FGaHfN2 [P-6m2, #187]
functional: PET-MAD-S 1.6 (machine-learned potential)
bulk elastic modulus: 187 GPa

wurtzite InN [P63mc]
functional: DFT (PBE)
bulk elastic modulus: 122 GPa
experiment: bulk modulus = 144 GPa (wurtzite, X-ray diffraction)

CuPt-ordered Al0.5Ga0.5As [R3m, #160]
functional: PET-OMat-S (machine-learned potential)
bulk elastic modulus: 63 GPa

hexagonal GeO2
functional: DFT (PBEsol)
bulk elastic modulus: 38 GPa
experiment: bulk modulus = 39.1 GPa (α-quartz)

ordered VGe0.25Sn0.75 [P2/m, #10]
functional: PET-OMat-S (machine-learned potential)
bulk elastic modulus: 83 GPa

PbGe3 [P3m1]
functional: PET-OMAD-S (machine-learned potential)
bulk elastic modulus: 46 GPa

AlAs2Ga2Sb [I-4m2, #119]
functional: DFT (PBE)
bulk elastic modulus: 56 GPa

Bi2FeO6Ru [R3, #146]
functional: PET-OMat-S (machine-learned potential)
bulk elastic modulus: 104 GPa

Cd2HgTe4Zn [P3m1, #156]
functional: Stillinger-Weber (force field)
bulk elastic modulus: 46 GPa

SrSnZr2O6 [Pmm2]
functional: MACE-MPA-0 (machine-learned potential)
bulk elastic modulus: 119 GPa

BaBiClSr [P4/mmm, #123]
functional: PET-OMat-S (machine-learned potential)
bulk elastic modulus: 25 GPa

CuNi2O3 [Cmcm]
functional: MACE-MPA-0 (machine-learned potential)
remark: doubtful: it relaxed to a cell whose proportions differ from the given one's by over 8%
bulk elastic modulus: 197 GPa

C49 HfSi2 [Cmcm, #63]
functional: DFT (PBEsol)
bulk elastic modulus: 139 GPa

CoCu3 [P-6m2, #187]
functional: EAM (force field)
bulk elastic modulus: 137 GPa

diamond cubic Si [Fd-3m]
functional: DFT (PBE)
bulk elastic modulus: 87 GPa
experiment: bulk modulus = 98 GPa (cubic diamond, 298 K)

CsLiS [P63/mmc]
functional: r2SCAN meta-GGA
bulk elastic modulus: 26 GPa

spinel MgRh2O4 [Fd-3m]
functional: DFT (PBE)
bulk elastic modulus: 165 GPa

Ba2CaO9Sn3 [Cmmm, #65]
functional: rigid-ion Morse (force field)
bulk elastic modulus: 155 GPa

N2SnZn [R-3m, #166]
functional: DFT (PBEsol)
remark: doubtful: the cell is unstable against strain in DFT
bulk elastic modulus: 186 GPa

AlN2W [P-3m1, #164]
functional: PET-OMat-S (machine-learned potential)
bulk elastic modulus: 310 GPa

AgAu3Sn4 [P2/m, #10]
functional: PET-OMat-S (machine-learned potential)
bulk elastic modulus: 69 GPa

AlNi6Pt [P4/mmm, #123]
functional: PET-OMat-S (machine-learned potential)
bulk elastic modulus: 195 GPa

Ag3Cu3In2 [Pm, #6]
functional: PET-OMAD-S (machine-learned potential)
bulk elastic modulus: 105 GPa

ordered ZrS1.5Se0.5 [P3m1, #156]
functional: PBE+D3(BJ)
bulk elastic modulus: 39 GPa

BiLiO3 [R-3c, #167]
functional: DFT (PBE)
bulk elastic modulus: 106 GPa

As4Ba8H2O [I4/mmm, #139]
functional: r2SCAN meta-GGA
bulk elastic modulus: 39 GPa

ZrSnSe4 [Imma]
functional: MACE-MPA-0 (machine-learned potential)
bulk elastic modulus: 25 GPa

Pt [Fm-3m]
functional: rVV10
bulk elastic modulus: 226 GPa
experiment: bulk modulus = 278 GPa

N3Ta5Ti [Cm, #8]
functional: MACE-MPA-0 (machine-learned potential)
bulk elastic modulus: 293 GPa

simple cubic Sb
functional: PET-OMAD-S (machine-learned potential)
bulk elastic modulus: 62 GPa
experiment: Sb (R-3m): bulk modulus = 42 GPa (298 K)

Cu2InO4Sc [P-3m1, #164]
functional: MACE-MPA-0 (machine-learned potential)
bulk elastic modulus: 123 GPa

rutile CoF2
functional: DFT (PBEsol)
bulk elastic modulus: 118 GPa
experiment: bulk modulus = 102 GPa